{"formula": "TaNb2P3", "sg": "P-6m2", "xc": "DFT-PBE", "Hill-averaged shear modulus GH [GPa]": 118.8, "E_Hill [GPa]": 295.1, "c11 [GPa]": 274.2, "c12 [GPa]": 110.0, "c13 [GPa]": 146.7, "c33 [GPa]": 401.3}
{"formula": "WMo4S10", "sg": "Cm", "xc": "GFN1-xTB (tight binding)", "average volume per atom [A^3/atom]": 17.5}
{"formula": "La4MnFe3Si4", "sg": "P-4m2", "case": "(110) biaxial strain, ε = +1.5%", "xc": "DFT-PBEsol", "average volume per atom [A^3/atom]": 19.7}
{"formula": "Rb2V2OF10", "sg": "P2/c", "xc": "PBE+U", "heat of formation [eV atom⁻¹]": -2.97}
{"formula": "rock-salt YN", "sg": "Fm-3m", "case": "+1.6% uniaxial strain along [110]", "xc": "RPBE", "average volume per atom [A^3/atom]": 15.2, "measured": "unstrained YN (Fm-3m): volume = 14.50 Å³/atom (diffraction)"}
{"formula": "YGa3", "sg": "Pm-3m", "xc": "DFT-r2SCAN", "electronic density of states near the Fermi level (within about 0.2 eV) [states/eV per atom]": 0.384}
{"formula": "ZrNb3Si4", "sg": "Pmm2", "xc": "PET-MAD-S 1.6 (machine-learned potential)", "lowest ω_opt(Γ) (< 0 if imaginary) [cm-1]": -67.04}
{"formula": "cubic perovskite LaAlO3", "case": "sheared by +1.12% between the [001] and [110] axes", "xc": "DFT-PBEsol", "remark": "without LO-TO splitting", "maximum zone-center phonon frequency (no LO-TO splitting) [cm-1]": 684}
{"formula": "CoPd2NiGe4", "sg": "Pm", "xc": "optB86b-vdW", "calculated band gap [eV]": 0.00}
{"formula": "VCr2MoN4", "sg": "Pmm2", "xc": "SevenNet-0 (machine-learned potential)", "heat of formation [eV atom⁻¹]": -0.57}
{"formula": "HfTiZr2O8", "sg": "I-42m", "case": "(001) biaxial strain, ε = +2.25%", "xc": "DFT-r2SCAN", "strain perpendicular to the (001) plane [%]": -1.308}
{"formula": "MoAg", "sg": "Cmmm", "xc": "DFT-PBE", "heat of formation [eV atom⁻¹]": 0.50}